compound & symmetry & system & expt. & method & remark & result \\
\hline
Ge2Sb2Te3S2 & #8 & cell parameters taken from Sn2Sb2Te3S2 & - & DFT-r2SCAN & doubtful: the gap is so narrow that the bands may be crossed or inverted & calculated band gap 0.1 eV \\
gamma′-Ni3Al & #221 & - & saturation moment per atom = 0.0575 μB (L12) & DFT-r2SCAN & - & net magnetization 0.2 Bohr magnetons per atom \\
Ca5Mg & #12 & - & - & BEEF-vdW & - & volume 39 Å3/atom \\
In5P3Sb2 & Imm2 & - & - & PET-MAD-S 1.6 (machine-learned potential) & - & lowest zone-center optical phonon frequency (negative if imaginary) 41.38 cm-1 \\
Cs2KGaF6 & #225 & - & - & r²SCAN-L & - & volume 18 Å3/atom \\
SrPbMgH6 & #156 & - & - & TM & - & median optical excitation energy 4.480 eV \\
LaGaH6 & #166 & - & - & r²SCAN+rVV10 & doubtful: the gap is so narrow that the bands may be crossed or inverted & calculated band gap 0.0 eV \\
AgAlO2 & #33 & +1% biaxial (001) strain at constant perpendicular cell length & - & DFT-PBEsol & - & median optical excitation energy 7.107 eV; strain energy 1.602 meV atom⁻¹; mean in-plane stress (negative in compression) 2.362 GPa \\
Fe3As & P63/mmc & - & - & MACE-MPA-0 (machine-learned potential) & - & Debye temperature from elastic constants 239.5 K \\
SC16 GaAs & Pa-3 & +2% uniaxial strain along [110] & - & DFT-r2SCAN & - & strain energy 3.087 meV atom⁻¹; stress along the uniaxial loading direction (positive for tension) 2.354 GPa \\
Ta4Ir5P5 & #82 & external pressure of 4 GPa & - & DFT-HSE06 & - & a 9.110 Å; lattice parameter c 5.841 Å; mass density 12.60 g cm⁻³; ⟨d_NN⟩ 2.471 Å \\
TiRh & #51 & - & TiRh (phase not stated): formation enthalpy = -143 kJ/mol (calorimetry at 1400 K, high-temperature mixing calorimetry) & r²SCAN+SOC & - & formation energy from the elements -0.8 eV atom⁻¹ \\
Au2ZnIn3 & #224 & - & - & DFT-HSE06 & - & lowest zone-center optical phonon frequency (negative if imaginary) 43.34 cm-1 \\
ordered Si0.5Ge0.4Sn0.1 & #44 & external pressure of 2 GPa & - & DFT (LDA) & - & calculated band gap 0.0 eV \\
VMnFeMg & #216 & - & - & MACE-MPA-0 (machine-learned potential) & - & bulk modulus K 115 GPa \\
β-AgGaO2 & - & - & volume = 13.59 Å³/atom (293 K, diffraction) & DFT-PBEsol & - & volume 13 Å3/atom \\
NaAuSe & P63/mmc & - & - & DFT-PBEsol & - & formation energy from the elements -0.5 eV atom⁻¹ \\
Nb2Re2STe7 & #156 & - & - & DFT-HSE06 & doubtful & net magnetization 0.3 Bohr magnetons per atom \\
PbMoO4 & I41/a & at 16 GPa & PbMoO4 (I41/a) at ambient pressure: volume = 14.88 Å³/atom (diffraction) & DFT-HSE06 & - & volume 13 Å3/atom \\
BaAlBO3F2 & #176 & external pressure of 4 GPa & - & DFT-PBEsol & doubtful & reciprocal of the direction-averaged inverse hole effective mass 4.626 m₀ \\
8H-SiC & - & [11-20]–[1-100] shear strain: +5.4% & - & GFN1-xTB (tight binding) & - & strain energy 14.05 meV atom⁻¹; τ_shear 7.381 GPa \\
Zr3ZnN2 & #194 & - & - & PET-MAD-S 1.6 (machine-learned potential) & - & volume 15 Å3/atom \\
Ta2Zn3Al3 & #47 & - & - & DFT-r2SCAN & - & volume 15 Å3/atom \\
La2Ni4AlSi3 & #115 & - & - & PBEsol+SOC & - & density of states within about 0.2 eV of the Fermi energy 0.720 states/eV per atom \\